With AM05, we obtain for the (110) surface of SnGe (F-43m) (6.6 Å film, hydrogen-capped) a VBM depth below vacuum of 4.53 eV.

Calculations on a (100) slab of PbSi2Ge3 (I-4m2) (4.1 Å film) with PBE yield a work function φ of 4.19 eV.

Calculations on a (100) slab of Mn2Fe2Co (C2/m) (11.5 Å film) with PBEsol yield a mean NN distance of 2.376 Å, a z_max − z_min of the slab's atomic positions of 10.27 Å and a separation of the closest pair of atoms of 2.368 Å.

Calculations on a (100) slab of PdPt (P4/nmm) (5.5 Å film) with PBE yield a mean density of states in a window of roughly ±0.2 eV centred on E_F of 1.974 states/eV per atom.

With HSE06@PBE, we obtain for a (100) slab of ZrO2 (Pca2_1) (13.3 Å film) a calculated E_g^dir of 5.498 eV. Experimentally, bulk ZrO2 (monoclinic, P21/c) has a smallest direct gap of 5.3 eV (electron energy loss spectroscopy).

Calculations on the (100) surface of TiO2(B) (C2/m) (17.5 Å film) with PET-OMat-S (machine-learned potential) yield a surface energy σ of 0.74 J m⁻². In the lab, TiO2 (rutile, P42/mnm) shows a mean surface energy of 2.2 J/m² (calorimetry).

With LDA, we obtain for FeCo3Si4 (R3) (remark: doubtful) a mean density of states in a window of roughly ±0.4 eV centred on E_F of 0.569 states/eV per atom and a spin polarization ratio near the Fermi energy of -16.94 %.

With CHGNet 0.3.0 (machine-learned potential), we obtain for SiGe3C4 (P-43m) a polycrystalline transverse sound velocity of 2.615 km/s and an elastic Debye temperature θ_D of 390.1 K.

Calculations on a neutral La_i center in La4Sb3 (I-43d) (28-atom cell, La-rich) with PBE yield a defect formation energy of 2.44 eV.

With LDA, we obtain for a neutral V_S center (site 2 of 6) in PdTaNbS6 (Cm) (27-atom cell) a mean density of states in a window of roughly ±0.4 eV centred on E_F of 0.285 states/eV per atom.

Calculations on a neutral La vacancy in LaCu2In (Fm-3m) (32-atom cell, from the pure elements) with r2SCAN (remark: doubtful: it includes the strain energy of another functional's geometry) yield a defect formation energy of 0.98 eV.

Calculations on the (11-20) surface of Mg2AsI (R3m) (6.7 Å film) with PW91 yield a CBM depth below vacuum of 3.59 eV.

Calculations on a (11-20) slab of CaCd2As2 (P-3m1) (4.5 Å film) with PBE yield a calculated E_g^dir of 1.057 eV.

With PBEsol, we obtain for Pb4SnSe5 (I4/mmm) a V/N of 28.0 Å^3/atom.

With B3LYP, we obtain for a (11-20) slab of ordered Sc0.5In0.5N (R-3m) (6.5 Å film) a VBM depth below vacuum of 4.92 eV.

With PBE, we obtain for a (110) slab of ordered TiGa0.5Al0.5 (Pmmm) (4.6 Å film) a work function φ of 4.30 eV.